DFT results

We ran GFN1-xTB (tight binding) on AgCuHgI4 [P222] ((001) biaxial strain, ε = -1%) and found that its average volume per atom is 36.0 Å^3/atom.
When InGaO3 [C2/m] is calculated with SevenNet-l3i5 (machine-learned potential), the average volume per atom is 12.0 Å^3/atom. Experimentally, InGaO3 (P63/mmc) has a volume of 11.42 Å³/atom (diffraction).
When CdIn4As4S [R3m] ((10-10) biaxial strain, ε = +0.5%) is calculated with GGA-PBEsol, the average volume per atom is 27.8 Å^3/atom.
We ran PBE+U on Cr2As2O7 [C2/m] and found that its average volume per atom is 13.7 Å^3/atom.